[PBE] CsCl-type FeV: V/N = 12.0 Å³ per atom [lab value: volume = 12.32 Å³/atom (diffraction)]
[PBEsol] HgPb₂F₆ (I4/mmm, No. 139): theoretical E_g^dir = 2.673 eV